Cd$_3$ZnS$_4$ (P-43m, No. 215) / PBEsol+D3(BJ) / K$_0$ 71 GPa
HfNb$_5$N$_6$ (C2/m, No. 12) / MACE-MPA-0 (machine-learned potential) / K$_0$ 288 GPa
Ta$_3$Ir$_3$Ge$_2$Si (P-6, No. 174) / MACE-MPA-0 (machine-learned potential) / K$_0$ 243 GPa
Na$_2$YTe$_2$F (Cmmm, No. 65) / GGA-PBEsol / K$_0$ 39 GPa
Cu$_3$In$_2$ScO$_6$ (C2/m, No. 12) / MACE-MPA-0 (machine-learned potential) / K$_0$ 115 GPa
Sr2Mg3As2O2 (I4/mmm) / GGA-PBEsol / K$_0$ 65 GPa
Pt4S7Te (R3m) / MACE-MPA-0 (machine-learned potential) / K$_0$ 54 GPa
BeGeAs$_2$ (R3m, No. 160) / PET-MAD-S 1.6 (machine-learned potential) / K$_0$ 68 GPa
HfTiMo$_2$Si$_4$ (Pm, No. 6) / PET-OMat-S (machine-learned potential) / K$_0$ 171 GPa
Sr$_6$N$_2$BiSb (Fm-3m, No. 225) / PET-OMAD-S (machine-learned potential) / K$_0$ 51 GPa
AuCu3-type ScIn3 (Pm-3m) / r2SCAN+SOC / K$_0$ 64 GPa
fcc Ir / MEAM (force field) / K$_0$ 372 GPa [experiment: bulk modulus = 365.79 GPa (298 K)]
HfNbSiGe (Pmm2, No. 25) / PET-OMAD-S (machine-learned potential) / K$_0$ 135 GPa
HfTa2W2Cr (C2/m) / PET-OMat-S (machine-learned potential) / K$_0$ 204 GPa
bcc Fe (Im-3m, No. 229) / MACE-MPA-0 (machine-learned potential) / K$_0$ 204 GPa [experiment: bulk modulus = 165 GPa]
purple plague (AuAl$_2$) (Fm-3m, No. 225) / WC / K$_0$ 109 GPa
LiTaTeO$_6$ (Imma, No. 74) / GGA-PBEsol / K$_0$ 114 GPa
L12 FeCu3 (Pm-3m) / MACE-MPA-0 (machine-learned potential) (remark: not the ground state) / K$_0$ 133 GPa
carobbiite (KF) / DFT-LDA / K$_0$ 46 GPa [experiment: bulk modulus = 30.5 GPa (NaCl structure, 298 K, adiabatic)]
Mg$_5$ZnSe$_6$ (P4/mmm, No. 123) / PBE+U+D3(BJ) / K$_0$ 69 GPa
MnPtNi$_2$ (Pmm2, No. 25) / SevenNet-0 (machine-learned potential) / K$_0$ 145 GPa
lithium niobate-type MgTiO$_3$ / rigid-ion Morse (force field) / K$_0$ 195 GPa [experiment: MgTiO3 (R-3): bulk modulus = 161 GPa (single crystal, high-pressure single-crystal X-ray diffraction)]
Ag2SiF6 (Fm-3m) / SevenNet-0 (machine-learned potential) / K$_0$ 24 GPa
TiMoC (P3m1, No. 156) / SevenNet-l3i5 (machine-learned potential) / K$_0$ 204 GPa